Computed values

[PBE] WSnO4 [P4/mmm, no. 123]: B0 = 217 GPa; vs observed: WSnO4 (Pnna): bulk modulus = 73.6 GPa (synchrotron powder XRD in a diamond-anvil cell)
[revPBE+D3(BJ)] Bi5SbSeTe8, ultrathin sheet: hole conductivity effective mass (directional harmonic mean) = 0.664 m0
[MACE-MPA-0 (machine-learned potential)] ordered Sn0.25Si0.75O2 [P3m1, no. 156] (remark: without LO-TO splitting): highest-frequency Γ mode without LO–TO splitting = 1193 1/cm
[PBEsol] ZnSiO3 [Pnma, no. 62]: lowest q = 0 optical phonon frequency ν_opt (minus sign if imaginary) = 140.2 1/cm
[r²SCAN] ordered Ga0.5Al0.5P [P3m1, no. 156], P3m1 chemical order, 38% hetero-pairs: formation energy from the elements = -0.6 eV atom⁻¹
[PBE] CsKPdF6 [F-43m, no. 216] (remark: doubtful): lowest q = 0 optical phonon frequency ν_opt (minus sign if imaginary) = -35.17 1/cm
[WC] Ca3PbSe4 [Pmmm, no. 47]: theoretical Eg = 1.8 eV
[PBEsol] pseudobrookite MgTi2O5, strained +6.75% in shear between [010] and [001]: energy difference ΔE with respect to the unstrained lattice = 12.79 meV/atom, shear stress τ = 5.356 GPa
[SevenNet-0 (machine-learned potential)] RuNi3Si4 [R3, no. 146]: lowest q = 0 optical phonon frequency ν_opt (minus sign if imaginary) = 100.7 1/cm
[HSE06] quartz (SiO2) [P3221, no. 154], (0001) plane strained biaxially by +3%: theoretical Eg = 7.3 eV; vs observed: unstrained SiO2 (quartz, P3121): band gap = 9.0 eV (approximate)
[mBJ] R-phase BiFeO3, external pressure of 2.5 GPa: magnetic moment per atom = 0.0 μB/atom; vs observed: BiFeO3 (perovskite): saturation moment per atom = 0.01 μB (in a saturating field, 5 K, weak ferromagnetism of canted antiferromagnet, epitaxial film, SQUID magnetometry)
[B3LYP] Cd3Se2Te [P3m1, no. 156], (0001) plane strained biaxially by +3%: theoretical direct band gap = 1.204 eV
[GW (G₀W₀@PBE)] wurtzite MgTe [P63mc], -4.5% biaxial strain in the (0001) plane: theoretical direct band gap = 3.535 eV; vs observed: unstrained MgTe (β, wurtzite, P63mc): band gap = 3.49 eV (direct)
[MACE-MPA-0+D3(BJ) (machine-learned potential)] Bi3Sb5 [R3m, no. 160]: formation energy from the elements = 0.0 eV atom⁻¹
[rVV10] HfPdTe4 [P2/m, no. 10]: B0 = 37 GPa
[PBEsol] Fe2RuNi2 [R-3m]: formation energy from the elements = 0.1 eV atom⁻¹